1. LiLa2RuO6 (space group P21/c), +1.5% biaxial strain in the (100) plane, other dimensions held: GGA-PBE (remark: not the ground state) computed band gap 0.43 eV
2. hafnium ruthenium nitride Hf$_{2}$RuN$_{3}$ (space group I4/mmm): WC electronic density of states near the Fermi level (within about 0.2 eV) 0.362 states/eV per atom
3. orthorhombic perovskite barium zirconium sulfide: GGA-PBE hole effective mass (harmonic mean over directions) 0.362 m₀
4. ZrPtS2Se2 (space group P2/m): PBE+D3(BJ) D$_{calc}$ 6.614 g/cc, mean nearest-neighbour (NN) spacing 2.496 Å, lattice constant a 5.884 Å, b-axis lattice constant 3.687 Å, length of lattice vector c 5.920 Å, β angle of the conventional unit cell 96.41 °
5. Al$_{2}$AsSb (space group Pmn2$_{1}$), fixed Ga$_{2}$AsSb cell: GGA-PBEsol shear modulus (VRH average) 33.45 GPa, Young's modulus E in the Hill approximation 85.87 GPa, ν$_{H}$ 0.283, longitudinal wave velocity of the polycrystalline aggregate 5.212 km s⁻¹, polycrystalline transverse sound velocity 2.865 km s⁻¹
6. tantalum titanium vanadium carbide Ta$_{2}$TiVC$_{4}$ (space group C2/m), uniaxial strain ∥ [010]: +2%, transverse dimensions constant: GGA-PBEsol electronic density of states near the Fermi level (within about 0.2 eV) 0.421 states/eV per atom, total energy per atom referenced to zero strain 7.210 meV atom⁻¹, uniaxial stress (tension positive) 11.26 GPa
7. barium mercury sulfide BaHgS$_{2}$ (space group R-3m): SevenNet-l3i5 (machine-learned potential) volume per atom 39.9 A^3/atom; vs observed: BaHgS2 (Pmc21): volume 27.86 Å³/atom (296 K, diffraction)
8. SrMgTe2 (space group P4/mmm): r²SCAN+rVV10 conduction-band effective mass 0.22 m₀
9. indium gallium aluminum phosphide InGa$_{3}$AlP$_{5}$ (space group R3m), +0.75% equibiaxial strain in (0001): GFN1-xTB (tight binding) total energy per atom referenced to zero strain 1.152 meV atom⁻¹, mean in-plane stress (negative in compression) 1.061 GPa
10. Sc5AlN6 (space group P2/m): RPBE (remark: doubtful: the gap is so narrow that the bands may be inverted) hole effective mass (harmonic mean over directions) 0.354 m₀
11. CCTO (calcium copper titanate), -1.5% equibiaxial strain in (111): PET-OMat-S (machine-learned potential) total energy per atom referenced to zero strain 5.172 meV atom⁻¹, mean in-plane stress (negative in compression) -5.431 GPa
12. La$_{2}$Pd$_{4}$Ga$_{3}$Al$_{3}$ intermetallic (space group P6/mmm), +1% equibiaxial strain in (10-10): GGA-PBEsol volume per atom 18.3 A^3/atom
13. TaAsF (space group P3m1): rev-vdW-DF2 electronic density of states near the Fermi level (within about 0.2 eV) 0.299 states/eV per atom, mean Fermi speed 7.068 10⁵ m/s, elastic constant C$_{11}$ 77.69 GPa, elastic constant C$_{12}$ 219.1 GPa, elastic constant C$_{13}$ 19.00 GPa, elastic constant C$_{33}$ 65.94 GPa
14. Cu$_{2}$HgSiSe$_{4}$ (space group I-4): PBE+D3(BJ) (remark: doubtful: it includes the strain energy of another functional's geometry) enthalpy of formation -0.22 eV per atom
15. strontium aluminum titanium oxide SrAl$_{2}$TiO$_{6}$ (space group R32): rigid-ion Morse (force field) volume per atom 10.6 A^3/atom
16. indium gallium sulfide InGaS$_{2}$, 2D sheet, uniaxial strain of +1% parallel to the shortest primitive vector: GGA-PBEsol IP 6.36 eV
17. AlBNSb (space group P-6m2), on the lattice of AlBNAs: rVV10 (remark: doubtful: it relaxed to a cell whose proportions differ from the given one's by over 8%; without LO-TO splitting) top zone-centre optical mode 1140 cm⁻¹
18. MnP-type NiSi (space group Pnma), +2% biaxial strain in the (001) plane: GGA-PBEsol computed band gap 0.00 eV; vs observed: unstrained NiSi (Pnma): band gap 0 eV (a metal, no gap)
19. CuCoNi2Al4 (space group Pmmm): GGA-PBEsol computed band gap 0.00 eV
20. gold copper indium oxide AuCuIn$_{2}$O$_{4}$ (space group C2/m), under uniaxial strain of -2.4% in the [100] direction: GGA-PBEsol largest In–ligand distance in the first coordination shell 2.188 Å, average transverse strain 1.077 %
21. Pb2FeCoO6 (space group Fm-3m), at 12 GPa: vdW-DF-cx electronic density of states near the Fermi level (within about 0.2 eV) 0.571 states/eV per atom, spin polarization P close to the Fermi level -9.64 %, largest local magnetic moment (spin contribution) 2.422 Bohr magnetons
22. Y$_{2}$HfSiO$_{7}$ (space group Cm): GGA-PBE (remark: doubtful: it includes the strain energy of another functional's geometry) enthalpy of formation -3.36 eV per atom
23. Hf2ZrTiN4 (space group Cmmm), at 2 GPa: PET-MAD-S 1.6 (machine-learned potential) volume per atom 11.2 A^3/atom
24. iron gold silicide FeAuSi$_{2}$ (space group Pmn2$_{1}$): PET-OMat-S (machine-learned potential) (remark: without LO-TO splitting) top zone-centre optical mode 431 cm⁻¹
25. ScTaGa$_{2}$ intermetallic (space group Pmm2): r²SCAN (remark: doubtful: it includes the strain energy of another functional's geometry) enthalpy of formation -0.21 eV per atom
26. vanadium tungsten oxide VWO$_{5}$ (space group I4mm): r²SCAN+rVV10 electronic density of states near the Fermi level (within about 0.2 eV) 0.314 states/eV per atom
27. Fe$_{7}$W intermetallic (space group Im-3m), [110], [001] shear strain component = +0.75%: GGA-PBEsol computed band gap 0.00 eV
28. InAl3P2As2 (space group Pmm2): GGA-PBE volume per atom 23.5 A^3/atom
29. D022 niobium trialuminide, [110], [001] shear strain component = +0.75%: GGA-PBEsol (remark: without LO-TO splitting) top zone-centre optical mode 360 cm⁻¹
30. NaSn$_{2}$ intermetallic (space group I4/mmm): PBE+D3 volume per atom 27.1 A^3/atom; vs observed: NaSn2 (C2/m): volume 28.91 Å³/atom (150 K, diffraction)
31. hafnium tungsten oxide HfWO$_{5}$ (space group I4mm): MACE-MPA-0 (machine-learned potential) volume per atom 20.0 A^3/atom
32. Cd$_{4}$Zn$_{4}$S$_{7}$Se (space group P3m1): PET-OMat-S (machine-learned potential) shear modulus (VRH average) 22.35 GPa, Young's modulus E in the Hill approximation 59.33 GPa, elastic constant C$_{11}$ 84.93 GPa, elastic constant C$_{12}$ 43.23 GPa, elastic constant C$_{13}$ 37.99 GPa, elastic constant C$_{33}$ 109.5 GPa